Simulation summary

formula; space group; case; method; result; experimental value
OsAsTe; P2₁/c; spin-unpolarized; r²SCAN; "shear modulus 104 GPa; Young's modulus 251 GPa"; -
V₃Co₂P; Fd3̄m; -; r²SCAN; volume 11.9 Å³/atom; -
(BrCl)(ICl); Cm; -; r2SCAN+D4; volume 32.1 Å³/atom; -
Sr₂CaSnSe₄; Cmmm; -; r²SCAN; calculated band gap 2.17 eV; -
K3TcO2(CN)4; P-1; -; r²SCAN; energy of formation -0.59 eV/atom; -
LiSn; R-3; -; r²SCAN; "density 4.28 g/cm³; energy above competing phases 16 meV/atom; cohesive energy 2.73 eV/atom"; -
NaCrTc₂O₆; Cm; -; HSE; calculated band gap 2.90 eV; -
Ni₂Ir₃Be; P4/mmm; -; r²SCAN; "shear modulus 165 GPa; Young's modulus 413 GPa"; -
Sr2RuTcO6; P21/c; -; r²SCAN; "density 6.37 g/cm³; energy above competing phases 12 meV/atom; cohesive energy 5.55 eV/atom; states at Fermi level 0.20 per eV per atom"; -
BNI; Aem2; -; rev-vdW-DF2; energy of formation -0.88 eV/atom; -
RhIrO₄; P2₁/c; -; r2SCAN, from the elastic constants; "longitudinal sound speed of a polycrystal 6.66 km/s; shear sound speed of a polycrystal 3.34 km/s; Debye temperature from the elastic constants 496 K"; -
BPN₂F₂; P2₁; -; optB86b-vdW; "calculated excess of a free layer's least direct gap over its band gap 0.05 eV; depth of a free layer's highest filled level below the vacuum's 8.21 eV; step in the vacuum level across a free layer 0.00 eV; calculated excess of a free layer's band gap over the crystal's 0.06 eV; net moment of a free layer 0 μB per nm²"; -
Na-ordered P2-NaCo2O4; Pmmn; -; r2SCAN+rVV10; energy of formation -1.49 eV/atom; -
Mg2Br3Cl; R-3m; no spin; r2SCAN+rVV10; volume 25.4 Å³/atom; -
LaCrGe₃; P6₃/mmc; -; r²SCAN; "largest atomic moment 2.79 μB; magnetisation 0.00 T; size of the spin polarisation at Fermi level 0.0 %; lead of parallel spins over the best other order -58 meV per magnetic atom"; ordered moment = 1.4 μB (hexagonal perovskite, for Cr, 5 K, neutron powder diffraction), saturation moment per atom = 0.25 μB (hexagonal)
Li₃AlS₃; C2; -; HSE; calculated band gap 4.78 eV; -
Sr2CrOsO6; Fm-3m; -; r2SCAN+U; net moment 0.00 μB/atom; Sr2CrOsO6 (R-3): saturation moment per atom = 0.022 μB (polycrystal, 4.5 K, vibrating-sample magnetometry up to 35 T)
KBSe₃; Cc; spin-unpolarized; r2SCAN+rVV10; "density 3.82 g/cm³; cohesive energy 3.71 eV/atom"; -
TlCoF₄; P4/nmm; -; r2SCAN+U; net moment 0.00 μB/atom; -
BiAlSe₃; Ama2; -; r2SCAN+rVV10; volume 29.2 Å³/atom; -
La₆Ir₂Al; Immm; -; r²SCAN; energy of formation -0.56 eV/atom; -
KYF4; I41/amd; -; r2SCAN+rVV10; net moment 0.00 μB/atom; -
SrCoN; Pbcm; double counting: following, kelvin: 600; PBEsol+DMFT at 600 K, paramagnetic; "paramagnet's gap by DMFT 0.0 eV; mass enhancement by DMFT 3.8; electronic heat capacity coefficient γ by DMFT, per formula unit 31.4 mJ/(mol K²); paramagnet's largest lasting local moment along one axis by DMFT 1.2 μB; largest instantaneous local moment along one axis by DMFT 1.79 μB"; -
Ag₂RuTaO₆; P2₁/c; -; r²SCAN; "largest atomic moment 1.33 μB; magnetisation 0.00 T; size of the spin polarisation at Fermi level 0.0 %; lead of parallel spins over the best other order -122 meV per magnetic atom"; -
MnFeNbO₆; R3; -; r2SCANh; "largest atomic moment 3.96 μB; magnetisation 0.23 T; lead of parallel spins over the best other order -88 meV per magnetic atom"; -
HgI2; C2/m; -; r2SCAN+D4; "density 6.07 g/cm³; energy above competing phases 7 meV/atom"; HgI2 (α, tetragonal, P42/nmc): density = 6.4 g/cm³
LuHf2TaO8; I-42m; -; r²SCAN; energy of formation -3.63 eV/atom; -
Ti₂Ta₅Ga₃C₄; R3̄m; -; r²SCAN; energy of formation -0.67 eV/atom; -
Co₂Ni; C2/c; -; r²SCAN; volume 10.7 Å³/atom; -
Gd₂Be₂O₅; C2/c; -; GGA-PBE; "density 7.08 g/cm³; energy above competing phases 78 meV/atom; cohesive energy 6.44 eV/atom"; -
FeNiB₂; Pmn2₁; -; r²SCAN; "shear modulus 139 GPa; Young's modulus 354 GPa"; -
Yb₂Al₃Si₃; Amm2; -; r²SCAN; energy of formation -0.39 eV/atom; -